Computed values

At the r²SCANh level, monoclinic Ni27MnO28 (C2/m, no. 12) shows a calculated band gap of 3.17 eV.
According to evGW0 from r²SCAN, tetragonal Be2GeSiAs4 (I-4, no. 82) has an evGW0 direct band gap of 2.02 eV.
At the r2SCAN meta-GGA level, Sc2VRe3 (R-3m) shows a calculated band gap of 0.00 eV.
According to an estimate of Ce³⁺'s light (r²SCAN+U ΔSCF and a learned potential's force constants, scaled to measurement), tetragonal Li2SrSiO4 (I-42m, no. 121) has an estimated Ce³⁺ 5d→4f emission energy of 3.33 eV.
At the r²SCAN+rVV10 level, BaO (P-6m2) shows a ⟨γ⟩_Wulff of 0.75 J/m², a flatness of the equilibrium crystal habit of 1.24, an elongation of the crystal's equilibrium form of 1 and an energy of formation of a 5 nm nanocrystal of -2.598 eV per atom.
At the r2SCAN meta-GGA level, trigonal TlSc5S6 (P-3m1, no. 164) shows a V/N of 19.9 Å^3/atom.
According to r2SCAN meta-GGA, hexagonal Hf4C3As (P6_3/mmc, no. 194) (rich: C) has an E_surf for the lowest-energy termination of the most easily formed face in the C-rich limit of 1.15 J/m² and a work function of the most stable termination of the lowest-energy surface in the C-rich limit of 5.21 eV.
At the r2SCAN meta-GGA level, tetragonal Ni2Sn5 (I4/mmm, no. 139) shows a volumetric mass density of 7.89 g/cm³, a signed distance to the hull of all other phases (positive above) of 34 meV/atom, a cohesive energy Ec of 3.74 eV per atom and a Fermi-level density of states of 0.42 per eV per atom.
At the G0W0 from r²SCAN level, rhombohedral MgB2N2 (R-3m, no. 166) shows a minimum vertical band gap from one-shot GW with spin-orbit coupling of 6.26 eV and a lowest direct bandgap relative to the fundamental bandgap (one-shot GW with spin-orbit interaction) of 2.57 eV.
According to r2SCAN meta-GGA, tetragonal Lu3Y4Pd4 (P4/mbm, no. 127) has a volumetric mass density of 8.15 g/cm³, a signed distance to the hull of all other phases (positive above) of 58 meV/atom, a cohesive energy Ec of 4.81 eV per atom and a Fermi-level density of states of 0.95 per eV per atom.
At the the study of a defect (r²SCAN+rVV10, against HSE06's band edges, with one trapped carrier's self-interaction removed) level, antimony substituting for tellurium in monoclinic GaTeI (P2_1/c, no. 14) shows an E_form (mid-gap Fermi level, growth conditions favoring the defect) of 0.55 eV.
According to band alignment (HSE06, as a correction to r²SCAN), the (010) facet of monoclinic Y2MgGeO6 (P2_1/c, no. 14) (against: Si) has a HSE06 conduction-band discontinuity Ec − Ec(Si) of 3.28 eV, a HSE06 valence band offset Ev(Si) − Ev(material) of 2.30 eV and a minimum band offset relative to silicon (HSE06) of 2.30 eV.
At the r²SCAN+rVV10 level, cubic Rb3SbTe4 (I-43m, no. 217) shows a ΔEf of -0.81 eV per atom.
At the r²SCAN+rVV10 level, cubic CsSi (P-43n, no. 218) shows a shear modulus μ of 6 GPa and a modulus of elasticity in tension of 17 GPa.
At the HSE06 hybrid DFT level, monoclinic LiAs3O8 (P2_1/c, no. 14) shows a V/N of 9.1 Å^3/atom.
At the r2SCAN meta-GGA level, Ca2YNbO6 (P21/c) shows a ΔEf of -3.40 eV per atom.